DFT results

According to GFN1-xTB (tight binding), In2Al3P5 (space group R3m) has a volume per atom of 23.4 Å^3/atom.
According to PBEsol, WHf3O8 (space group P-4m2) has a volume per atom of 10.6 Å^3/atom.
According to r2SCAN+D3(BJ), HgN3 (space group P2_1/c) (P = 2 GPa) has a volume per atom of 15.1 Å^3/atom.
According to PET-OMat-S (machine-learned potential), Ni5Pt3Ge3Si5 (space group Cm) has a volume per atom of 14.0 Å^3/atom.
When AgF2 (Pbca) is measured, the volume is 13.80 Å³/atom (diffraction). At the LDA level, AgF2 (space group Cmce) shows a volume per atom of 12.9 Å^3/atom.
Experimentally, PdSe2 (Pbca) has a volume of 21.20 Å³/atom (diffraction). At the OFR2 level, 1T-PdSe2 shows a volume per atom of 19.7 Å^3/atom.
According to PBEsol, BaGe7P12 (space group R-3) (+1% biaxial strain in the (0001) plane) has a volume per atom of 21.5 Å^3/atom.
According to LDA, Cu2BeGeTe4 (space group I-4) has a volume per atom of 24.2 Å^3/atom.